{"formula": "GaAuSe2", "sg": "P42/m, No. 84", "xc": "r²SCAN", "volume [A^3/atom]": 30.8}
{"formula": "Al6Cu2CoIr", "sg": "P-3m1, No. 164", "case": "P-3m1-ordered, unlike-pair fraction 33%", "xc": "HSEsol", "remark": "doubtful: it includes the strain energy of another functional's geometry", "total energy with respect to the P3m1-ordered phase [meV per atom]": 0.468}
{"formula": "MnW2Ti", "sg": "P4/nmm, No. 129", "xc": "PBEsol+DMFT", "theoretical band gap [eV]": 0.00}
{"formula": "BiScNa2Se2S2", "sg": "P2/m, No. 10", "case": "biaxial ε_∥ = +1.5%, (001) plane", "xc": "LC-ωPBE", "theoretical direct band gap [eV]": 6.996, "median optical excitation energy [eV]": 10.04}
{"formula": "CoLiRbSe2", "sg": "I-4m2, No. 119", "xc": "HSE", "remark": "not the ground state; doubtful", "theoretical band gap [eV]": 1.65}
{"formula": "MoHf4Si3C8", "sg": "P3m1, No. 156", "xc": "GGA-PBEsol", "volume [A^3/atom]": 13.2}
{"formula": "Al3InPAs3", "sg": "Pmm2, No. 25", "case": "uniaxial [001] strain of -2.4%", "xc": "HSE", "longest In bond length in the first coordination shell [Å]": 2.593, "⟨ε_⊥⟩ [%]": 0.815}
{"formula": "Fe5GaIn2", "sg": "P4/mmm", "case": "at 10 GPa", "xc": "SevenNet-0 (machine-learned potential)", "remark": "doubtful: it relaxed to a cell whose proportions differ from the given one's by over 8%", "volume [A^3/atom]": 13.2}
{"formula": "beta-cristobalite SiO2", "sg": "I-42d", "case": "-2.4% biaxial strain in the (100) plane", "xc": "HSE", "remark": "doubtful: two programs disagree under PBEsol", "hole eff. mass (directional harmonic avg.) [m_0]": 3.326}
{"formula": "Sn6Te5Se", "sg": "C2/m, No. 12", "xc": "LDA", "E_f [eV per atom]": -0.26}
{"formula": "TaPtF6", "sg": "Fm-3m, No. 225", "xc": "r²SCAN+rVV10", "volume [A^3/atom]": 19.9}
{"formula": "GeH4", "sg": "C2/c, No. 15", "case": "at 2 gigapascals", "xc": "PBE0", "theoretical direct band gap [eV]": 7.601}
{"formula": "NbIrCuAl", "sg": "P-43m", "xc": "GGA-PBEsol", "volume [A^3/atom]": 14.7}
{"formula": "GeSi13", "sg": "Cm, No. 8", "case": "at 1.5 gigapascals", "xc": "GGA-PBEsol", "theoretical direct band gap [eV]": 0.586}
{"formula": "B1 ZnS", "xc": "PBEsol+D3(BJ)", "volume [A^3/atom]": 15.2, "observed": "ZnS (P63mc): volume 19.81 Å³/atom (diffraction)"}
{"formula": "NiPtCoCu3", "sg": "P4mm, No. 99", "xc": "AM05", "theoretical band gap [eV]": 0.00}
{"formula": "As2Ga2S3Te3", "sg": "R3m, No. 160", "xc": "r²SCAN+rVV10", "length of lattice vector a [Å]": 3.780, "lattice parameter c [Å]": 56.55, "density ρ [g/cm³]": 5.470, "mean nearest-neighbour distance [Å]": 2.646, "shortest bond length from S to its first coordination sphere [Å]": 2.444, "longest S bond length in the first coordination shell [Å]": 2.781}
{"formula": "SnPb3SeSTe2", "sg": "Pm, No. 6", "case": "Pm-ordered, unlike-pair fraction 40%", "xc": "r²SCAN+rVV10", "remark": "doubtful: it includes the strain energy of another functional's geometry", "E_f [eV per atom]": -0.52}
{"formula": "AlZnPd2Sr", "sg": "I-4m2, No. 119", "xc": "TM", "volume [A^3/atom]": 19.6}
{"formula": "famatinite Cu3SbS4", "sg": "I-42m, No. 121", "case": "uniaxial [110] strain of +1.6%", "xc": "r²SCAN", "volume [A^3/atom]": 19.5, "observed": "unstrained Cu3SbS4 (I-42m): volume 19.55 Å³/atom (diffraction)"}
{"formula": "CrCl2", "sg": "Cmc21, No. 36", "xc": "r²SCAN+D3(BJ)", "remark": "not the ground state", "volume [A^3/atom]": 22.7, "observed": "CrCl2 (Pnnm): volume 22.88 Å³/atom (diffraction)"}
{"formula": "Ni2GeSi", "sg": "Pmc21, No. 26", "xc": "revTPSS", "D(E) averaged from about 0.2 eV below to about 0.2 eV above E_F [states/eV per atom]": 0.293}
{"formula": "InB3N4", "sg": "Amm2", "xc": "r²SCAN", "hole eff. mass (directional harmonic avg.) [m_0]": 0.599}
{"formula": "NbTaLa2O8", "sg": "C2, No. 5", "case": "biaxial ε_∥ = -0.75%, (100) plane", "xc": "GGA-PBEsol", "energy relative to the unstrained structure [meV per atom]": 1.042, "mean biaxial stress (tension positive) [GPa]": -1.604}
{"formula": "BaCuSb", "sg": "P63/mmc", "case": "+1.5% biaxial strain in the (10-10) plane", "xc": "CHGNet 0.3.0+D3(BJ) (machine-learned potential)", "volume [A^3/atom]": 28.3}
{"formula": "Al5CuFeLa", "sg": "Imm2, No. 44", "xc": "r²SCAN", "length of lattice vector a [Å]": 4.005, "b [Å]": 7.120, "lattice parameter c [Å]": 9.723, "density ρ [g/cm³]": 4.710, "mean nearest-neighbour distance [Å]": 2.482, "shortest bond length from La to its first coordination sphere [Å]": 3.222}
{"formula": "Na3Ba3As2Bi", "sg": "P-62m, No. 189", "case": "at 3 gigapascals", "xc": "HSE", "length of lattice vector a [Å]": 8.008, "lattice parameter c [Å]": 4.793, "density ρ [g/cm³]": 5.238, "mean nearest-neighbour distance [Å]": 3.168}
{"formula": "GaIn3S4Te2", "sg": "Cm, No. 8", "case": "at 3 gigapascals", "xc": "GGA-PBEsol", "volume [A^3/atom]": 25.6}
{"formula": "Eu3ScPt4", "sg": "P4/mmm", "xc": "LDA (VWN)", "D(E) averaged from about 0.2 eV below to about 0.2 eV above E_F [states/eV per atom]": 2.773, "spin polarization near the Fermi level [%]": 87.91, "highest spin magnetic moment among all atomic sites [Bohr magnetons]": 6.617}
{"formula": "Ca2Ag2GaSn3", "sg": "Cm", "case": "at 0.5 GPa", "xc": "SOGGA", "volume [A^3/atom]": 22.6}
{"formula": "ZrHfGe2O8", "sg": "Cm, No. 8", "xc": "SevenNet-0 (machine-learned potential)", "Voigt–Reuss–Hill shear modulus [GPa]": 39.93, "Young's modulus (Voigt–Reuss–Hill average) [GPa]": 109.1, "Poisson's ratio (Voigt–Reuss–Hill average)": 0.366, "isotropic aggregate V_P [km/s]": 5.782, "shear sound speed (polycrystalline) [km/s]": 2.661, "Debye temperature Θ_D from the average sound velocity [K]": 376.5}
{"formula": "VCu2NaS4", "sg": "P-42m, No. 111", "case": "using the NaCu2VSe4 cell parameters", "xc": "GGA-PBEsol", "remark": "doubtful", "hole eff. mass (directional harmonic avg.) [m_0]": 0.827}